Within HSE06@PBE, BiSbAs₂O₈ in Pm is found to have a computed minimum direct energy gap of 4.397 eV. Sr₃Si₂P₄ in C2/c was studied in r2SCAN (remark: without LO-TO splitting), where its highest-frequency Γ mode without LO–TO splitting equals 498 cm-1. Within r²SCAN+D3(BJ), Mo3ReS8 in Imm2 (-2% biaxial strain in the (010) plane) is found to have a DOS within ~0.4 eV of E_F of 0.223 states/eV per atom, an E(ε) − E(0) of 10.80 meV/atom and an average in-plane stress (tensile positive) of -4.933 GPa. ReSSe in P-3m1 was studied in PBE+D3(BJ), where its bulk modulus equals 54 GPa. Ti₆GaBSb in P6̄ (P = 4 GPa) was studied in PBE, where its DOS within ~0.2 eV of E_F equals 0.659 states/eV per atom. D022 tantalum trialuminide was studied in r2SCAN, where its cell volume per atom equals 15.6 Å³ per atom. Experiment gives it a volume of 15.75 Å³/atom (293 K, diffraction). 2H-tungsten(IV) selenide in P6₃/mmc (+2.4% equibiaxial strain in (0001), other strain components zero) was studied in LDA, where its E(ε) − E(0) equals 15.71 meV/atom and its average in-plane stress (tensile positive) equals 5.504 GPa. β-HgS in F-43m was studied in PBEsol (remark: without LO-TO splitting), where its highest-frequency Γ mode without LO–TO splitting equals 171 cm-1. In experiments on HgS (F-43m), the highest zone-centre phonon is 177 cm⁻¹ (film, optical spectra). Within HSE06@PBE, ordered LiCd₀.₅Zn₀.₅F₃ in R3 (+2.4% strain along the [112̄0] axis, no transverse cell relaxation) is found to have a computed VBM–CBM gap of 6.22 eV. Within PBE, ordered Al₂.₅In₁.₅PNSb₂ in Cm is found to have a DOS within ~0.4 eV of E_F of 0.228 states/eV per atom. Within PBE, CaMnS2 in I41/amd is found to have a magnetic moment of 0.00 μ_B/atom. Within PBE+U, Cd₂VPO₇ in P2₁ is found to have a maximum site-projected spin moment of 0.000 μ_B. BaPbTi₂O₆ in Pmm2 was studied in PBE, where its static ε_r equals 41.4. ordered Nb₀.₂₅Ta₀.₇₅O₂ in Cm was studied in HSE03, where its computed VBM–CBM gap equals 0.00 eV. ZrGeO4 in Pmmm was studied in PBEsol, where its computed minimum direct energy gap equals 0.762 eV. Within PBE, CsCl-type LiAg in Pm3̄m (remark: without LO-TO splitting) is found to have a highest-frequency Γ mode without LO–TO splitting of 312 cm-1. Within r2SCAN, TaW₂N₃ in R32 is found to have a unit cell dimension a of 5.008 Å, a unit-cell parameter c of 8.644 Å, a crystal density of 15.67 g/cm³, a mean nearest-neighbour (NN) spacing of 2.202 Å, a minimum first-shell coordination distance d_min of N of 2.202 Å and a maximum distance from N to its first-shell neighbors of 2.208 Å. Within LDA, α-stannous oxide (+1.5% equibiaxial strain in (001), other strain components zero) (remark: without LO-TO splitting) is found to have a highest-frequency Γ mode without LO–TO splitting of 446 cm-1. Li₂MgGeO₄ (lithium magnesium germanate) in C2/m was studied in PBEsol, where its effective mass of electrons equals 0.42 m_e. Within PET-OMAD-S (machine-learned potential), Zr₂HfCN₂ in P3m1 is found to have a heat of formation of -1.68 eV atom⁻¹. Ru₉Pt in P6̄m2 (-0.5% biaxial strain parallel to (101̄0)) was studied in r2SCAN, where its unit-cell parameter c equals 21.39 Å, its crystal density equals 13.49 g/cm³, its mean nearest-neighbour (NN) spacing equals 2.618 Å, its minimum first-shell coordination distance d_min of Ru equals 2.584 Å, its maximum distance from Ru to its first-shell neighbors equals 2.763 Å and its strain component in the direction normal to (101̄0) equals 0.347 %. rock salt germanium monoselenide in Fm3̄m was studied in PET-MAD-S 1.6 (machine-learned potential), where its bulk modulus equals 58 GPa. When GeSe (Pnma) is measured, the bulk modulus is 37.9 GPa. Within PBEsol, SrPbZr₂O₆ in I4̄2m (uniaxially strained by +1% along [100]) (remark: doubtful) is found to have an effective mass of electrons of 0.49 m_e. LiSbO₂ in P4mm (+1.6% strain along the [110] axis, no transverse cell relaxation) was studied in GW (G₀W₀@PBE), where its computed VBM–CBM gap equals 2.40 eV.